Calculations on 1T-PtS₂ (shear strain of +2.25% between the [112̄0] and [0001] directions) with optB86b-vdW (remark: doubtful) yield an average electron effective mass of 0.29 mₑ.
With r2SCAN+rVV10, we obtain for Zr₂Hf₂SSe₇ [#156] (with the lattice vectors of Hf₂Ti₂SSe₇) (remark: doubtful: so small a gap may close between the k-points) a calculated energy gap of 0.1 eV.
With PBEsol+SOC, we obtain for PtCoFe [#194] (under 1.5 GPa) a magnetic moment of 1.6 Bohr magnetons per atom.
Calculations on dimorphite (As₄S₃) [#62] (under 1 GPa) with r2SCAN+D3(BJ) yield an average electron effective mass of 0.94 mₑ.
Calculations on Sn₂NbSe₂Te₄ [#156] with optPBE-vdW yield an E_f of -0.2 eV atom⁻¹.
With HSE06 hybrid DFT, we obtain for Zr2Nb2Ge3 [C2/m] (+0.75% biaxial strain in the (001) plane) an average volume per atom of 18 Å³/atom.
Calculations on TiBa₂OS₃ [#71] with SevenNet-0+D3(BJ) (machine-learned potential) yield a Voigt–Reuss–Hill shear modulus of 36.30 GPa, an E_Hill of 95.37 GPa, a ν_VRH of 0.314, a longitudinal sound velocity vl (polycrystalline) of 5.362 km/s, a transverse acoustic velocity vT in polycrystalline form of 2.794 km/s and a θD^el of 331.3 K.
With r2SCAN meta-GGA, we obtain for rock-salt CdTe [Fm-3m] (-0.8% uniaxial strain along [001]) a volumetric mass density of 7.105 g/cc, a nearest-neighbor distance averaged over all atoms of 3.018 angstrom, a d_min(Te–first shell) of 3.018 angstrom, a longest center-to-vertex distance in the Te coordination polyhedron of 3.048 angstrom and an avg. transverse strain εT of 0.208 %. In experiments on unstrained CdTe (F-43m), the density is 5.849 g/cm³.
With r2SCAN+D3(BJ), we obtain for C₁₂H₁₆CdN₂Te₈ [#12] an average volume per atom of 17 Å³/atom.
With DFT-LDA, we obtain for C12H10Cl2ZnN2O4 [P-1] (remark: doubtful: it includes the strain energy of another functional's geometry) an E_f of -0.5 eV atom⁻¹.
Calculations on TiSi₃O₈ [#10] with revTPSS yield a harmonic mean of the directional hole effective masses of 1.567 mₑ.
Calculations on Au₈Cr [#139] with DFT (PBEsol) yield a near-Fermi-level density of states (DOS, window half-width ≈ 0.2 eV) of 0.363 states/eV per atom, a spin polarization near EF of -3.87 % and a largest atomic spin magnetic moment of 3.571 μ_B.
Calculations on Lu₂Pb₂O₅ [#123] (with the lattice vectors of Ba₂Lu₂O₅) with SOGGA yield an elastic tensor component C44 of 21.76 GPa.
Calculations on Sn₂V₂S₇Se [#156] with r2SCAN+rVV10 yield a volumetric mass density of 4.256 g/cc, a nearest-neighbor distance averaged over all atoms of 2.480 angstrom, a length of lattice vector a of 3.509 angstrom, a lattice constant c of 23.52 angstrom and an average distance from the V site to its 6 nearest neighbors of 2.444 angstrom.
Calculations on AlIrY [#189] with SevenNet-l3i5 (machine-learned potential) yield an elastic tensor component C44 of 27.39 GPa, a ν_VRH of 0.420, a longitudinal sound velocity vl (polycrystalline) of 4.115 km/s, a transverse acoustic velocity vT in polycrystalline form of 1.526 km/s and a θD^el of 191.8 K.
With PET-OMAD-S (machine-learned potential), we obtain for Sn₄Ni₃ [#12] an average volume per atom of 17 Å³/atom. In the lab, Sn4Ni3 (C2/m) shows a volume of 17.86 Å³/atom (diffraction).
With GFN1-xTB (tight binding), we obtain for ordered Ge₀.₂Si₀.₈C [#156] (with the lattice vectors of SnSi₄C₅) a bulk modulus of 184 GPa.
With DFT (PBEsol), we obtain for CoCuS₂ [#194] an average volume per atom of 16 Å³/atom.
With r2SCAN+SOC, we obtain for RhRuTi₆ [#139] (with the lattice vectors of Zr₆RuRh) a near-Fermi-level density of states (DOS, window half-width ≈ 0.2 eV) of 1.471 states/eV per atom.
With rVV10, we obtain for C12H24N2Te2 [P-1] an average volume per atom of 10 Å³/atom.
With r2SCAN+rVV10, we obtain for Pb₄CdZnSr₄O₂S₁₂ [#81] a calculated Eg^dir of 1.173 eV.
Calculations on NiHf₄Sb [#124] with BEEF-vdW yield an E_f of -0.3 eV atom⁻¹.
With r2SCAN meta-GGA, we obtain for Sb₂SeO₆ [#68] an average volume per atom of 13 Å³/atom.
With DFT (PBEsol), we obtain for PuF3 [P63/mmc] (+1.6% uniaxial strain along [11-20]) an avg. transverse strain εT of -0.498 %.
Calculations on Nb₂O₅ [#51] (-2% (001) biaxial strain) with r2SCAN meta-GGA yield an average electron effective mass of 0.56 mₑ. In experiments on unstrained Nb2O5 (phase not stated), the electron mass is 3 m_e (density-of-states).
Calculations on BiMgKI₆ [#149] (+1% (0001) biaxial strain) with r2SCAN meta-GGA (remark: doubtful) yield a harmonic mean of the directional hole effective masses of 2.228 mₑ.
Calculations on PdNb [#129] with PET-MAD-S 1.6 (machine-learned potential) yield an average volume per atom of 17 Å³/atom.
With DFT (PBEsol), we obtain for AgFr₂Br₆ [#225] an E_f of -1.0 eV atom⁻¹.
Calculations on In5N2Sb3 [Imm2] with PET-OMAD-S (machine-learned potential) (remark: without LO-TO splitting) yield a highest phonon wavenumber at q = 0 (without LO–TO splitting) of 507 cm^-1.
With MACE-MPA-0 (machine-learned potential), we obtain for Nb₆HfP₄ [#187] (remark: doubtful: the cell is unstable against strain in DFT) an elastic tensor component C44 of 90.76 GPa, a ν_VRH of 0.345, a longitudinal sound velocity vl (polycrystalline) of 6.356 km/s, a transverse acoustic velocity vT in polycrystalline form of 3.091 km/s and a θD^el of 408.5 K.
Calculations on HgCdSeTe [#25] (+2% (010) biaxial strain) with r2SCAN meta-GGA yield a longest center-to-vertex distance in the Hg coordination polyhedron of 2.833 angstrom and a lattice strain Δd/d0 of the (010) planes of -1.803 %.
With PET-OMAD-S (machine-learned potential), we obtain for Al₅P₂AsSb₂ [#44] a θD^el of 344.7 K.